First-principles data

We ran HSE06+D3 on K3Cr4F12 (space group R-3, #148) and found that its enthalpy of formation is -2.92 eV per atom.
When KVF6 (space group Fm-3m, #225) is calculated with DFT-r2SCAN, the cell volume per atom is 21.7 Å^3/atom.
We ran DFT-r2SCAN on Ni2CoAlS4 (space group Cm, #8) and found that its density is 3.88 g/cm^3 and its cohesive energy of the solid is 4.36 eV per atom.
When BaSc2OF6 (space group Pm, #6) is calculated with DFT-r2SCAN, the density is 4.20 g/cm^3 and the cohesive energy of the solid is 5.96 eV per atom.
When Bi2HfTeO7 (space group P1, #1) is calculated with r2SCAN+D3, the enthalpy of formation is -1.89 eV per atom.
When Ba2Ce2U3O11 (space group R-3m, #166) is calculated with r2SCAN+U, the density is 8.36 g/cm^3 and the E_hull (compound itself excluded from the hull) is 63 meV/atom.
We ran DFT-r2SCAN on Er2TiRe2Si3 (space group Cmcm, #63) and found that its enthalpy of formation is -0.54 eV per atom.
When La2AgIn3 (space group P3m1, #156) is calculated with DFT-r2SCAN, the density is 7.25 g/cm^3, the E_hull (compound itself excluded from the hull) is -16 meV/atom, the cohesive energy of the solid is 3.62 eV per atom and the total DOS at the Fermi energy is 0.12 per eV per atom.
When ScZn12 (space group I4/mmm, #139) is calculated with DFT-PBE, the cell volume per atom is 15.4 Å^3/atom. Experiment gives it a volume of 15.36 Å³/atom (diffraction).
When ZrTiCl (space group P-3m1, #164) is calculated with vdW-DF-cx, the enthalpy of formation is -0.85 eV per atom.
When KNi2AlO6 (space group P6_3/mcm, #193) is calculated with r2SCAN+rVV10, the modulus of rigidity is 37 GPa and the modulus of elasticity is 96 GPa.
When Ce2Sn3As5 (space group R-3m, #166) is calculated with DFT-r2SCAN (remark: the magnetic order is undecided), the maximum local magnetic moment is 0.95 Bohr magnetons, the magnetisation μ_0M is 0.09 T, the modulus of the electron spin polarization P(E_F) is 54 % and the energy of the lowest non-ferromagnetic order relative to the ferromagnetic state is -1 meV per magnetic atom.
We ran r2SCAN+U on MnMo2O7 (space group R-3, #148) and found that its maximum local magnetic moment is 4.19 Bohr magnetons, its magnetisation μ_0M is 0.00 T and its energy of the lowest non-ferromagnetic order relative to the ferromagnetic state is -2.8 meV per magnetic atom.
When Rb2CrCl4 (space group Cmce) is calculated with DFT-PBE, the density is 2.87 g/cm^3, the E_hull (compound itself excluded from the hull) is 27 meV/atom and the cohesive energy of the solid is 3.22 eV per atom. Experimentally, Rb2CrCl4 (phase not stated) has a density of 2.91 g/cm³.
When TiF3 (space group C2/c, #15) is calculated with r2SCAN+U, the maximum local magnetic moment is 0.72 Bohr magnetons, the magnetisation μ_0M is 0.21 T and the energy of the lowest non-ferromagnetic order relative to the ferromagnetic state is 2 meV per magnetic atom.
We ran DFT-HSE06 on LuTaO4 (space group Cmc2_1, #36) and found that its computed minimum direct band gap is 5.49 eV, its density is 8.88 g/cm^3 and its E_hull (compound itself excluded from the hull) is 93 meV/atom. Measurements on LuTaO4 (phase not stated) find a density of 9.75 g/cm³.
We ran r2SCAN+U on CuFe2(AsO4)2(OH)2 (space group P-1) and found that its total magnetic moment per atom is 0.00 μ_B/atom.
When dimorphite (As4S3) (space group Pnma) is calculated with r2SCAN+D4, the enthalpy of formation is -0.13 eV per atom.
When Na2CuHgF7 (space group Imma, #74) is calculated with DFT-r2SCAN, the total magnetic moment per atom is 0.00 μ_B/atom.
We ran DFT-r2SCAN on Mn2NH (space group P4/mmm, #123) and found that its maximum local magnetic moment is 3.22 Bohr magnetons, its magnetisation μ_0M is 0.07 T, its modulus of the electron spin polarization P(E_F) is 22 % and its energy of the lowest non-ferromagnetic order relative to the ferromagnetic state is -161 meV per magnetic atom.
When ilmenite-type MgSnO3 (space group R-3, #148) is calculated with DD-r2SCANH with spin-orbit coupling, the DD-r²SCANH direct–fundamental gap difference E_g,dir − E_g is 0.22 eV.
We ran DFT-PBEsol on KCuS (space group Pnma, #62) and found that its density is 2.60 g/cm^3.
We ran DFT-r2SCAN on Ti2SiB2 (space group P6_3/mmc, #194) and found that its bulk modulus B_0 is 190 GPa.
We ran DFT-r2SCAN on NaBiW2O8 (space group I-4) and found that its computed band gap is 3.44 eV. In the lab, NaBiW2O8 (alloy, I41/a) shows a band gap of 3.6 eV (10 K, optical transmission).